Simulation summary

Crystal, Space group, Functional, Atomic volume [Å^3/atom], lab value
CdTiAlGa, Pmm2, HISS, 17, -
FrNaH2, P4/nmm, DFT (PBEsol), 22, -
tetragonal Ba2Fe2OSe2F2, No. 139, r2SCAN meta-GGA, 19, "volume = 19.08 Å³/atom (293 K, diffraction)"
orthorhombic Sc6Ag5Sn, No. 71, MACE-MPA-0 (machine-learned potential), 21, -
HfZrCoSi2, I-4m2, DFT (PBEsol), 16, -
rhombohedral Bi7Sb, No. 160, PET-OMAD-S (machine-learned potential), 34, -
monoclinic Rb2CaZn2S4, No. 12, r2SCAN+D4, 25, -
rhombohedral YTiO3, No. 161, MS1, 12, "YTiO3 (Pnma): volume = 11.55 Å³/atom (293 K, diffraction)"